CaMgSiO4 (Pnma): calculated and measured properties

Volume
- calculated, DFT-r2SCAN: 11.31 Å³/atom
- measured: 12.20 Å³/atom (diffraction)
- measured: 12.24 Å³/atom (diffraction)

Formation energy
- calculated, DFT-r2SCAN: -3.172 eV/atom
- measured: -2263.1 kJ/mol, or -3.3508 eV/atom (formation enthalpy, monticellite, 298 K)
- measured: -2250 kJ/mol, or -3.3314 eV/atom (formation enthalpy, monticellite, 298 K)
- measured: -2253.1 kJ/mol, or -3.3359 eV/atom (formation enthalpy, monticellite, 298 K)
- measured: -2251.3 kJ/mol, or -3.3333 eV/atom (formation enthalpy, monticellite, 298 K)

Density
- calculated, DFT-r2SCAN: 3.28 g/cm³
- measured: 3.05 g/cm³ (monticellite)